W₄MoS₆Te₄ (Cm), sheet, 1-layer-thick film; DFT-LDA (remark: doubtful); E_vac − E_VBM 5.08 eV
D019 Co₃Pt, (0001) face, 8.2 Å thick; HSEsol; maximum local spin moment 2.269 Bohr magnetons
SrLa₂Ag (P4mm), (110) face, 10.6 Å thick; HSE03; computed E_g 0.00 eV
Ba₂ZrTiO₆ (Fm3̄m), neutral Zr antisite on the Ba site, 30-atom supercell; HSE06 hybrid DFT (remark: doubtful: the cell isn't fully relaxed); computed widest band gap in the vicinity of the Fermi level 2.557 eV; computed ε(lowest unoccupied) − ε(highest occupied) 1.090 eV; net spin magnetisation per cell 2 Bohr magnetons; maximum local spin moment 0.739 Bohr magnetons; vs experimental value: undoped Ba2ZrTiO6 (alloy, Pm-3m): band gap = 3.3 eV (diffuse reflectance)
Ti₅Ru (P6₃/mmc); r²SCAN-L; N(E) within ~0.4 eV of E_F 1.408 states/eV per atom
Hg₂ZnSTe₂ (P3m1), (112̄0) face, 8.7 Å thick; r2SCAN meta-GGA; conduction band minimum below the vacuum level 4.25 eV
MnFe₃B₄ (Pmm2), neutral interstitial O atom, 32-atom supercell; r²SCAN+rVV10; N(E) within ~0.4 eV of E_F 0.436 states/eV per atom; spin polarisation in the vicinity of the Fermi level -21.71 %; net spin magnetisation per cell 31.91 Bohr magnetons; maximum local spin moment 2.396 Bohr magnetons
Bi2SSe2 (R3m), sheet, 3 layers; TASK; computed E_g (direct) 1.123 eV
Sc₂Mn₂Fe₃CoC₂ (Fmmm); HSE06 hybrid DFT (remark: doubtful: it includes the strain energy of another functional's geometry); enthalpy of mixing ΔH_mix from the P4/mmm end members ScMnCo₂C and ScMnFe₂C 40.06 meV atom⁻¹
TaSe2 (C2/m); DFT-LDA; volume per atom 20.5 Å³ per atom; vs experimental value: TaSe2 (P63/mmc): volume = 21.58 Å³/atom (diffraction)
La₃NiSn (P6₃/mmc); HSE06 hybrid DFT; computed E_g 0.00 eV
TiRhPdCu (Pmmm), Zr on the Ti site, 1 of 8 replaced; r2SCAN meta-GGA; energy of substitution -0.22 eV
YBiO₂I₂, Br on the I site (next to 1 Bi, 4 I, 4 O and 4 Y) in a sheet, 1 of 8 replaced; HSE06 hybrid DFT (remark: doubtful); conduction band minimum below the vacuum level 4.11 eV
ScZrTaO₆ (P4₂nm); WC; m_e* 1.35 m₀
chalcopyrite CuBSe₂ (I4̄2d), Bi on the Cu site, 1 of 10 replaced; GAM (remark: doubtful: it includes the strain energy of another functional's geometry); energy of substitution 3.67 eV
Cd₆Se₅Te (P31m), (101̄0) face, 19.6 Å thick; DFT (PBEsol); surface energy γ 0.30 J/m^2
CoRh₂S₄ (Fd3̄m), As on the S site, As doping level: 6.25%; DFT (PBEsol); unit cell dimension a 9.535 Å; average distance from the dopant site to its 4 nearest neighbors 2.358 Å; change in average atomic volume 0.654 %
BaMoO4 (C2/c), Ge substituting for Mo, 1 in 4; DD-r²SCANH; computed ε(lowest unoccupied) − ε(highest occupied) 3.393 eV; net spin magnetisation per cell 2 Bohr magnetons; maximum local spin moment 0.712 Bohr magnetons
La2Pt3PdSn2 (P3m1), (11-20) surface, 6.9 Å film; DFT (PBEsol); surface energy γ 1.17 J/m^2
LiIrBi₂O₆ (R3), neutral O vacancy defect (next to 1 Ir), relative to the pure elements, supercell of 30 atoms; MACE-MPA-0 (machine-learned potential); E_form 2.64 eV
IrPd₃Al₄ (R3), neutral Al vacancy defect (next to 6 Al, 1 Ir and 6 Pd), relative to the pure elements, supercell of 32 atoms; BEEF-vdW (remark: doubtful: it includes the strain energy of another functional's geometry); E_form 2.26 eV
Ta2NbW3Mo6 (Immm), (001) surface, 6.7 Å film; DFT (PBEsol); workfunction 4.80 eV
Ba₃Rh₂BiO₉ (P3̄m1), neutral Rh vacancy defect, relative to the pure elements, supercell of 30 atoms; HSE06 hybrid DFT (remark: doubtful: it includes the strain energy of another functional's geometry); E_form 4.08 eV
Mn₃Ni (I4/mmm), (100) face, 3.5 Å thick; MEAM (force field); surface energy γ 1.68 J/m^2